Compound  Symmetry  Case  Method  Remark  Result  experimental value
hexagonal LiO  P63/mmc  -  r2SCAN  -  theoretical largest eigenvalue gap in the neighborhood of the Fermi level 2.764 eV; theoretical gap between the highest occupied and lowest unoccupied levels 2.764 eV  optical gap 3.0 eV (powder, 295 K, UV/Vis diffuse reflectance)
TiHf2NbO8  C2/m  fluorine-on-oxygen substitution (F_O) (next to 2 Hf and 1 Nb), 6.25% F-doped  LDA  -  cell length a 9.465 Å; cell length b 6.184 Å; lattice constant c 4.743 Å; average bond length at the dopant site (3 nearest neighbors) 2.110 Å; change in cell volume per atom 0.579 %  -
InAl2P3  P3m1  (11-20) facet, 6.0 Å thin film  LDA  -  electron affinity χ 5.14 eV  -
Ti6Si6C11As  Cm  well-separated dopants  PBEsol  -  closest separation of the As atom pair 5.756 Å  -
LuHf2Zr  P-6m2  (11-20) facet, 6.4 Å thin film  PBEsol  -  WF 3.19 eV  -
YScN2  C2/m  -  SevenNet-0 (machine-learned potential)  -  lowest zone-center optical phonon frequency (negative if imaginary) 143.3 cm⁻¹  -
ZnSiO3  R32  antimony-on-silicon substitution (Sb_Si), 1 of 8 replaced  PBE  -  cell length a 5.047 Å; lattice constant c 13.02 Å; average bond length at the dopant site (6 nearest neighbors) 2.120 Å; change in cell volume per atom 4.116 %  -
Al4P2AsSb  Cm  (010) facet, 10.1 Å thin film  PBEsol  -  ionization energy 5.25 eV  -
Mn3Ti2NbP6  P-31m  -  SevenNet-0 (machine-learned potential)  -  highest zone-center phonon frequency of the computed cell 306.8 cm⁻¹; mixing energy relative to MnTiP2 and MnNbP2 in the P-3m1 structure 3.648 meV atom⁻¹  -
LaGa2  -  thin film exposing the (10-11) face, approximately 9 Å thick, with Ag on the outermost Ga sites  PBEsol  -  theoretical Eg 0.00 eV  -
In4AlGaP3As3  Cm  -  LDA  doubtful: the gap is so narrow that the bands may be inverted  electron effective mass 0.04 m0  -
ZnSnO3  C2/m  -  PBE+D3  -  theoretical minimum direct band gap 1.616 eV  ZnSnO3 (R-3): band gap 3.7 eV (powder, optical absorption)